First-principles data

Task: estimate the TPSS result for FeCu3F7 (#65) (remark: doubtful: the cells may be in different spin or electronic states, so their differences needn't come from the stated change).
Answer: magnetization M 0.55 μB/atom

Q: What does BEEF-vdW give for ordered LiCdP0.5Sb0.5 (#160)?
A: The formation energy is -0.37 eV atom⁻¹.

Q: What does DFT-PBEsol give for Fe2ZnSi (#123)?
A: The lattice parameter along the a axis is 2.764 Å, the c-axis lattice parameter is 5.743 Å, the ρ is 7.765 g/cm3, the avg. NN distance rNN is 2.386 Å, the shortest Zn–X distance (X in the first shell) is 2.512 Å and the maximum distance from Zn to its first-shell neighbors is 2.872 Å.

Q: What does r²SCAN+D3(BJ) give for CH2ClI (#33) (P = 2 GPa)?
A: The atomic volume is 16.9 A^3/atom.
Experimentally, CH2ClI (Pna21) at ambient pressure has a volume of 20.71 Å³/atom (180 K, diffraction).

Q: What does MACE-MPA-0 (machine-learned potential) give for LaEuNi2O6 (P4/mmm)?
A: The Hill shear modulus is 89.65 GPa, the Young's modulus (Voigt–Reuss–Hill average) is 226.2 GPa, the elastic stiffness coefficient c11 is 276.1 GPa, the elastic stiffness coefficient c12 is 99.41 GPa, the elastic stiffness coefficient c13 is 101.5 GPa and the elastic stiffness coefficient c33 is 268.2 GPa.

Q: What does DFT (r2SCAN) give for Cs2ScAgH6 (#225)?
A: The CBM effective mass is 1.31 mₑ.

Task: estimate the hybrid DFT (HSE06) result for B2 RhGa.
Answer: D(E) averaged from about 0.2 eV below to about 0.2 eV above EF 0.223 states/eV per atom and ⟨vF⟩ 7.518 10⁵ m/s

Q: What does DFT-PBEsol give for CaYAu2Ga4 (#38)?
A: The formation energy is -0.68 eV atom⁻¹.

Q: What does DFT (r2SCAN) give for TiMnCoGa (#216) (remark: doubtful)?
A: The atomic volume is 13.5 A^3/atom.

Task: estimate the SCAN+rVV10 result for IrRuZnGa (#216).
Answer: formation energy -0.24 eV atom⁻¹

Task: estimate the DFT-PBEsol result for NaNbS2 (P-6m2).
Answer: formation energy -1.31 eV atom⁻¹

Task: estimate the DFT (r2SCAN) result for ordered Zn0.4Cd0.6S0.6Se0.4 (#44).
Answer: formation energy -0.82 eV atom⁻¹